Q: What does HSE06 give for the (001) surface of PdAu6In2 (C2/m) (8.0 Å film)?
A: The density of electronic states g(E) within roughly 0.2 eV on either side of the Fermi level is 0.305 states/eV per atom.

Task: estimate the PBEsol result for a Ga$_\text{Li}$ center in Li$_{2}$BaMg$_{2}$Si$_{2}$ (R$\bar{3}$m) (1 in every 14 substituted).
Answer: density of electronic states g(E) within roughly 0.4 eV on either side of the Fermi level 0.186 states/eV per atom

Task: estimate the HSE06 result for the (010) surface of Pb2SnSe3 (Cmmm) (9.1 Å film).
Answer: calculated E$_{g}$ (direct) 0.747 eV
Measurements on Pb2SnSe3 (alloy, Fm-3m) find a band gap of 0.1 eV (film, doped, 2 K, infrared Landau-level magneto-spectroscopy).

Q: What does PBEsol give for Pd3PtCd2 (P4/mmm)?
A: The volume is 15.8 Å³ per atom.

Task: estimate the PBEsol result for a neutral W$_\text{Mo}$ center (next to 2 Mo, 4 Ta and 2 W) in TaWMo$_{2}$ (Imm2) (36-atom host supercell, chemical potentials taken from the elemental phases).
Answer: E$_{form}$ 0.09 eV

Task: estimate the SevenNet-l3i5 (machine-learned potential) result for Ti$_{2}$TaCo$_{3}$ (P4/mmm).
Answer: min. optical phonon freq. at Γ (imag. as negative) -29.16 1/cm

Q: What does HSEsol give for CuAgSb$_{2}$ (Pm) (remark: doubtful: it includes the strain energy of another functional's geometry)?
A: The ΔH$_{mix}$ relative to AgSb (Cmcm) and CuSb (Cmcm) is 28.03 meV per atom.

Task: estimate the DD-PBE0 result for Hg$_{2}$OCl (P$\bar{1}$).
Answer: calculated largest spacing between adjacent energy levels near the Fermi level 2.793 eV and calculated E$_{LUMO}$ − E$_{HOMO}$ 2.793 eV

Q: What does LDA give for the Zn$_{6}$S$_{5}$Se(10$\bar{1}$0) surface (P31m) (5.7 Å thick film)?
A: The calculated E$_{g}$ (direct) is 2.510 eV.

Q: What does PET-OMAD-S (machine-learned potential) give for Zr4PtZn (C2/m)?
A: The enthalpy of formation is -0.46 eV atom⁻¹.

Q: What does PET-MAD-S 1.6 (machine-learned potential) give for a Ge$_\text{Sn}$ center in BaAu$_{2}$AlSn (Cmme) (1 in every 6 substituted)?
A: The ΔE$_{sub}$ is 0.44 eV.

Task: estimate the PBEsol result for Na$_{4}$MgGe$_{2}$Se$_{6}$ (C2).
Answer: enthalpy of formation -0.87 eV atom⁻¹

Q: What does HSE06 give for MnCoPdAu$_{6}$ (Cm)?
A: The density of electronic states g(E) within roughly 0.4 eV on either side of the Fermi level is 0.253 states/eV per atom, the spin polarization near E$_{F}$ is -7.59 %, the highest spin magnetic moment among all atomic sites is 4.557 Bohr magnetons and the ΔH$_{mix}$ relative to Mn$_{2}$PdAu$_{6}$ (C2/m) and Co$_{2}$PdAu$_{6}$ (C2/m) is 3.313 meV per atom.

Task: estimate the MACE-MPA-0 (machine-learned potential) result for the CaCu$_{2}$GaGe(0 1 0) surface (Imm2) (12.2 Å thick film).
Answer: γ$_{surf}$ 0.96 J/m^2

Q: What does r²SCAN give for a Pd$_\text{Au}$ center (next to 3 Au) in Ba$_{2}$Au$_{3}$Ge (Pmm2) (8.33% Pd substitution)?
A: The a is 4.459 angstrom, the b is 4.686 angstrom, the lattice constant c is 8.046 angstrom, the average bond length at the dopant site (3 nearest neighbors) is 2.773 angstrom and the relative change in volume per atom is -0.469 %.

Task: estimate the r²SCAN result for the NbV$_{4}$W$_{5}$(1 1 0) surface (P4/mmm) (4.4 Å thick film).
Answer: γ$_{surf}$ 3.09 J/m^2

Q: What does HSE06 give for a neutral Au$_\text{Se}$ center (next to 2 Cr and 1 Se) in CrAuSe$_{4}$ (P2/m) (24 atoms per supercell)?
A: The calculated E$_{LUMO}$ − E$_{HOMO}$ is 0.000 eV, the M$_{tot}$ per cell is 1.002 Bohr magnetons and the highest spin magnetic moment among all atomic sites is 3.351 Bohr magnetons.

Q: What does HSE06 give for PdNi$_{2}$Al$_{3}$ (P4/mmm)?
A: The density of electronic states g(E) within roughly 0.2 eV on either side of the Fermi level is 0.287 states/eV per atom.

Q: What does LDA give for MnRu2Sb (Fm-3m)?
A: The density of electronic states g(E) within roughly 0.4 eV on either side of the Fermi level is 0.584 states/eV per atom, the spin polarization near E$_{F}$ is 83.36 % and the highest spin magnetic moment among all atomic sites is 3.294 Bohr magnetons.
Measurements on MnRu2Sb (Fm-3m) find an ordered moment of 4.4 μB (for Mn, neutron diffraction).

Q: What does BEEF-vdW give for NaScP$_{2}$O$_{7}$ (C2) (remark: doubtful)?
A: The effective mass of electrons is 3.44 m₀.

Task: estimate the HSE06 result for the Cd$_{4}$HgS$_{3}$Se$_{2}$(1 0 0) surface (Imm2) (8.4 Å thick film).
Answer: ⟨d$_{NN}$⟩ 2.518 angstrom, slab thickness between the outermost nuclei 6.937 angstrom and smallest interatomic separation 2.474 angstrom

Q: What does HSE06 give for Pb4SSe3 (P4/mmm)?
A: The calculated largest spacing between adjacent energy levels near the Fermi level is 0.828 eV and the calculated E$_{LUMO}$ − E$_{HOMO}$ is 0.828 eV.

Q: What does HSE06 give for a neutral Br$_\text{I}$ center in ordered AgBr$_{0.75}$I$_{0.25}$ (I$\bar{4}$2m) (32-atom host supercell, chemical potentials taken from the elemental phases) (remark: doubtful: it includes the strain energy of another functional's geometry)?
A: The E$_{form}$ is -0.19 eV.

Q: What does LDA give for a Si$_\text{Al}$ center (site 1 of 2) in TiNbAl$_{2}$ (I$\bar{4}$m2) (1 in every 18 substituted)?
A: The density of electronic states g(E) within roughly 0.4 eV on either side of the Fermi level is 0.677 states/eV per atom.